First-principles data

In experiments on K2Cu2ThS4 (C2/m), the band gap is 2.17 eV (optical measurement). monoclinic K₂Cu₂ThS₄ (potassium copper thorium sulfide) [C2/m, #12] was studied in HSE06 hybrid DFT, where its computed electronic band gap equals 1.95 eV.

Within r2SCAN+rVV10, triclinic Pb₂(HF₂)(PF₆)F₂ [P1̄, #2] is found to have a 45 component of the elastic stiffness tensor in Voigt notation of -1.7 GPa, a 46 component of the elastic stiffness tensor in Voigt notation of 2.0 GPa and a 56 component of the elastic stiffness tensor in Voigt notation of -2.9 GPa.

Within r2SCAN+rVV10, monoclinic AgGe₂AsSe₆ [C2/c, #15] is found to have an Ag 4d orbital occupancy per atom of 9.8, a barycentre of the filled part of the Ag 4d band referenced to the valence band edge E_v of -3.59 eV, a Ge 4s orbital occupancy per atom of 1.3, a barycentre of the filled part of the Ge 4s band referenced to the valence band edge E_v of -9.73 eV, a Ge 4p orbital occupancy per atom of 2.2 and an As 4s orbital occupancy per atom of 1.9.

monoclinic Ba₆Se₃SBr₂ [C2/m, #12] was studied in r2SCAN+rVV10, where its electronic DOS at the Fermi energy equals 0.33 per eV per atom.